{"formula": "KLa2NbO6", "sg": "C2/m", "case": "ε_biax = +2% in the (001) plane", "xc": "PBEsol", "remark": "without LO-TO splitting", "highest zone-center phonon frequency [cm⁻¹]": 779}
{"formula": "COSe", "sg": "R3m", "case": "constrained to the COS lattice", "xc": "HSE06+D3", "remark": "without LO-TO splitting", "highest zone-center phonon frequency [cm⁻¹]": 2063}
{"formula": "CrC", "sg": "Cmcm", "case": "constrained to the CrB lattice", "xc": "PET-OMat-S (machine-learned potential)", "remark": "without LO-TO splitting", "highest zone-center phonon frequency [cm⁻¹]": 435}
{"formula": "MgPb3Sn2Se6", "sg": "P3m1", "case": "[11-20]–[1-100] shear strain: +5.4%", "xc": "PBEsol", "remark": "without LO-TO splitting", "highest zone-center phonon frequency [cm⁻¹]": 247}
{"formula": "Hf4PtZn", "sg": "Cmmm", "xc": "PET-OMAD-S (machine-learned potential)", "remark": "without LO-TO splitting", "highest zone-center phonon frequency [cm⁻¹]": 167}
{"formula": "Sr3BiBr3", "sg": "Pm-3m", "xc": "PET-MAD-S 1.6 (machine-learned potential)", "remark": "without LO-TO splitting", "highest zone-center phonon frequency [cm⁻¹]": 153}
{"formula": "AuGeAs2", "sg": "C2/m", "case": "at p = 20 GPa", "xc": "BLYP", "remark": "without LO-TO splitting", "highest zone-center phonon frequency [cm⁻¹]": 235}
{"formula": "HfFe4Pd", "sg": "F-43m", "case": "[110]–[001] shear strain: +2.25%", "xc": "r2SCAN", "remark": "without LO-TO splitting", "highest zone-center phonon frequency [cm⁻¹]": 370}
{"formula": "zinc-blende BP", "sg": "F-43m", "xc": "PBEsol", "remark": "without LO-TO splitting", "highest zone-center phonon frequency [cm⁻¹]": 811, "measured": "highest zone-centre phonon 794 cm⁻¹ (zinc blende, 300 K, Raman scattering)"}
{"formula": "Ga3AlN4", "sg": "Cm", "xc": "MACE-MPA-0 (machine-learned potential)", "remark": "without LO-TO splitting", "highest zone-center phonon frequency [cm⁻¹]": 486}
{"formula": "SrHgIn2Ge", "sg": "I4mm", "xc": "r2SCAN", "remark": "without LO-TO splitting", "highest zone-center phonon frequency [cm⁻¹]": 185}
{"formula": "Sr2CuInO3Te", "sg": "P4/nmm", "xc": "MACE-MPA-0 (machine-learned potential)", "remark": "without LO-TO splitting", "highest zone-center phonon frequency [cm⁻¹]": 575}
{"formula": "KNaLiSb", "sg": "R3m", "xc": "PET-OMat-S (machine-learned potential)", "remark": "without LO-TO splitting", "highest zone-center phonon frequency [cm⁻¹]": 287}
{"formula": "CsKNa2S2", "sg": "P4mm", "xc": "PBEsol", "remark": "without LO-TO splitting", "highest zone-center phonon frequency [cm⁻¹]": 228}
{"formula": "NaLiAu2Pb2Te4", "sg": "P2", "case": "uniaxial strain ∥ [100]: -3%", "xc": "PBEsol", "remark": "without LO-TO splitting", "highest zone-center phonon frequency [cm⁻¹]": 266}
{"formula": "SrMg4Sc", "sg": "F-43m", "xc": "WC", "remark": "without LO-TO splitting", "highest zone-center phonon frequency [cm⁻¹]": 335}
{"formula": "In3Ga2N5", "sg": "Imm2", "xc": "r2SCAN", "remark": "without LO-TO splitting", "highest zone-center phonon frequency [cm⁻¹]": 659}
{"formula": "Y3Au2Ge", "sg": "P4/mmm", "xc": "PET-MAD-S 1.6 (machine-learned potential)", "remark": "without LO-TO splitting", "highest zone-center phonon frequency [cm⁻¹]": 174}
{"formula": "Ge3Si6C", "sg": "Cm", "xc": "r2SCAN", "remark": "without LO-TO splitting", "highest zone-center phonon frequency [cm⁻¹]": 636}
{"formula": "BaInGeH", "sg": "P3m1", "xc": "PET-OMAD-S (machine-learned potential)", "remark": "without LO-TO splitting", "highest zone-center phonon frequency [cm⁻¹]": 965}
{"formula": "BaZn2Sn3", "sg": "P6/mmm", "xc": "SevenNet-0 (machine-learned potential)", "remark": "without LO-TO splitting", "highest zone-center phonon frequency [cm⁻¹]": 121}
{"formula": "InGaTe2", "sg": "P3m1", "xc": "LDA", "remark": "without LO-TO splitting", "highest zone-center phonon frequency [cm⁻¹]": 251}
{"formula": "Ga4Te3Se", "sg": "P3m1", "xc": "PET-OMat-S+D3(BJ) (machine-learned potential)", "remark": "without LO-TO splitting", "highest zone-center phonon frequency [cm⁻¹]": 281}
{"formula": "InTi2C", "sg": "R3m", "case": "constrained to the MgTi2C lattice", "xc": "r2SCAN", "remark": "without LO-TO splitting", "highest zone-center phonon frequency [cm⁻¹]": 632}